Formula  Symmetry  System  Theory  Remark  Result  experiment
monoclinic Sr₃CaBa₂F₆  C2/m  -  DFT-PBEsol  -  average DOS within approximately ±0.4 eV of the Fermi level 0.471 states/eV per atom; Voigt–Reuss–Hill shear modulus 16.46 GPa; Young's modulus (Voigt–Reuss–Hill average) 43.34 GPa; ω_max(Γ) of the simulation cell 304.1 1/cm; enthalpy of mixing ΔH_mix from the R3̄m end members BaSrF₂ and CaSrF₂ 5.094 meV atom⁻¹; ν (Hill average) 0.317  -
tetragonal AlCoMn  P4/nmm  -  optB88-vdW+SOC  -  average DOS within approximately ±0.2 eV of the Fermi level 0.907 states/eV per atom; maximum site-projected spin moment 1.304 Bohr magnetons; magnitude of the largest atomic orbital magnetic moment 0.041 Bohr magnetons  -
tetragonal LiNaTeO₄  I4̄  +2.4% uniaxial strain along [110]  PET-OMAD-S (machine-learned potential)  -  strain energy Es 0.980 meV atom⁻¹; stress along the uniaxial loading direction (positive for tension) 0.730 GPa  -
V2NiSi2  P4/mbm  -  DFT-HSE06  -  average DOS within approximately ±0.2 eV of the Fermi level 0.644 states/eV per atom; Voigt–Reuss–Hill shear modulus 118.4 GPa; Young's modulus (Voigt–Reuss–Hill average) 297.8 GPa; single-crystal elastic constant C11 341.0 GPa; single-crystal elastic constant C12 126.5 GPa; single-crystal elastic constant C13 162.1 GPa  -
KAlSe2  I4/mcm  -  DFT-r2SCAN  -  volume per atom 26.2 Å³/atom  -
Y2In3Al3  Pmmm  -  MACE-MPA-0 (machine-learned potential)  -  bulk modulus B 59 GPa  -
orthorhombic Al₃GaP₃N  Amm2  -  DFT-PBEsol  -  calculated E_gap 0.00 eV  -
hexagonal AlNb₅C₂  P6̄m2  -  DFT-r2SCAN  -  average DOS within approximately ±0.2 eV of the Fermi level 0.568 states/eV per atom  -
tetragonal Al₂ZnCuAu₂Hf₂  P4̄m2  -  PET-MAD-S 1.6 (machine-learned potential)  -  volume per atom 16.6 Å³/atom  -
MgCd3Se4  P-43m  -  DFT-r2SCAN  -  volume per atom 28.2 Å³/atom  -
orthorhombic TaGe  Cmcm  -  DFT-PBEsol  -  volume per atom 16.4 Å³/atom  -
FeSi-type CrSi  -  -  LAK  -  volume per atom 12.1 Å³/atom  volume = 12.33 Å³/atom (diffraction)
Ga5Al3Sb4As4  Amm2  -1.5% uniaxial strain along [100]  PET-OMat-S (machine-learned potential)  -  lowest ω_opt(Γ) (< 0 if imaginary) 49.75 1/cm  -
tetragonal CrSb₂  I4/mcm  -  MACE-MPA-0 (machine-learned potential)  -  volume per atom 21.0 Å³/atom  CrSb2 (Pnnm): volume = 22.59 Å³/atom (diffraction)
hexagonal AuHgBa₂As₂  P6̄m2  -  DFT-r2SCAN  doubtful  length of lattice vector c 9.113 angstrom  -
orthorhombic AuAg₃Ca₄As₄  Imm2  -  SevenNet-l3i5 (machine-learned potential)  -  volume per atom 22.9 Å³/atom  -
tetragonal ZnBe₂Se₂Te  I4̄m2  -  PET-OMat-S (machine-learned potential)  -  single-crystal elastic constant C44 47.15 GPa; ν (Hill average) 0.240; vL (polycrystal) 4.770 km s⁻¹; transverse wave speed cT in a polycrystalline solid 2.788 km s⁻¹; Debye temperature ΘD from the average sound velocity 332.8 K  -
cubic Co₃Mo  Pm3̄m  -  DFT-r2SCAN  -  average DOS within approximately ±0.2 eV of the Fermi level 0.590 states/eV per atom; mean Fermi speed 2.819 10⁵ m/s; spin polarisation of the electronic states near the Fermi level 16.06 %; maximum site-projected spin moment 0.531 Bohr magnetons  -
trigonal Zn₄Mg₄S₇Se  P3m1  -  PET-OMat-S (machine-learned potential)  -  lowest ω_opt(Γ) (< 0 if imaginary) 26.41 1/cm; average lattice thermal conductivity at 300 K 9.381 W/(m K); lattice contribution to the thermal conductivity normal to the c axis at 300 K 11.01 W/(m K); phonon thermal conductivity along the c-axis at 300 K 6.122 W/(m K); Tr(κL)/3 at 300 K with zero isotopic mass variance 9.726 W/(m K)  -
monoclinic Na₂RbGd₃S₆  C2/m  -  DFT-PBEsol  -  lowest ω_opt(Γ) (< 0 if imaginary) 73.73 1/cm  -
half-Heusler ZnLiAs  -  -  DFT (LDA)  without LO-TO splitting  highest Γ-point phonon frequency 342 1/cm  -
orthorhombic CuMn₅  Cmmm  -  vdW-DF  doubtful: the run may have ended in a false, metastable or unconverged electronic or spin state  average DOS within approximately ±0.2 eV of the Fermi level 1.449 states/eV per atom; maximum site-projected spin moment 0.004 Bohr magnetons  -
monoclinic BiYNa₂Te₃Se  Pm  -  r2SCAN+D3(BJ)-ATM  -  E_f -1.20 eV per atom  -
ZrNi6Al  P4/mmm  +3% biaxial strain in the (110) plane  r2SCAN-L  -  average DOS within approximately ±0.2 eV of the Fermi level 0.774 states/eV per atom  -
tetragonal InCaSr₂C  P4/mmm  -  DFT-PBEsol  -  calculated E_gap 0.00 eV  -
orthorhombic ZnPt₂Rh  Cmmm  -3% biaxial strain in the (001) plane  DFT-HSE06  -  volume per atom 13.9 Å³/atom  -
trigonal YLa₅O₉  P31m  -  r2SCAN0  -  calculated E_gap 6.35 eV  -
AgAt  F-43m  -  LDA+SOC  -  E_f 0.08 eV per atom  -
trigonal CaRbSbCl₆  P312  -  DFT (LDA)  doubtful: it relaxed to a cell whose proportions differ from the given one's by over 8%  calculated E_gap 3.20 eV  -
monoclinic Zn₂Cd₃SeS₃Te  Cm  -  Stillinger-Weber (force field)  -  volume per atom 24.9 Å³/atom  -
YZr2Al  P4/mmm  -  optPBE-vdW  -  E_f -0.20 eV per atom  -
orthorhombic Pt₄VMnNb₂  Cmmm  -  DFT-PBEsol  -  lowest ω_opt(Γ) (< 0 if imaginary) 95.25 1/cm  -